compound, symmetry, case, method, bulk modulus [GPa], expt.
Nb₃Si₂, P4/mbm, -, DFT (r2SCAN), 203, -
Mg₅ZnSSe₅, R3, -, DFT-PBEsol, 52, -
WCu₃, Immm, -, EAM (force field), 150, -
CsHgCl₃, Pm-3m, same cell size and shape as CsPbCl₃, MACE-MPA-0 (machine-learned potential), 10, -
Zr₂Se₅S, Pm, -, GFN1-xTB (tight binding), 47, -
Zr₆Pb₂O, P-3m1, -, PET-MAD-S 1.6 (machine-learned potential), 108, -
La4SnTe4, C2/m, -, PET-OMAD-S (machine-learned potential), 36, -
MgCd2ZnSe4, P-42m, -, DFT (r2SCAN), 54, -
Mg3AsCl3, Pm, -, PET-OMAD-S (machine-learned potential), 18, -
Cd₄S₃Te, Pm, -, DFT-PBEsol, 54, -
double perovskite Ba₂MgWO₆, -, -, DFT (r2SCAN), 137, "bulk modulus = 137 GPa (powder, high-pressure equation of state)"
TiZn₇, Fm-3m, -, SevenNet-0 (machine-learned potential), 83, -
Cu3BrI2, Imm2, -, DFT-PBEsol, 50, -
SrAl₂SnO₆, P4/mmm, -, rigid-ion Morse (force field), 196, -
SiBr₃, R-3, same cell size and shape as SiI₃, HSE06+D3, 1, -
Pt₂Pd₃Ni₃, Pmmm, -, SevenNet-l3i5 (machine-learned potential), 196, -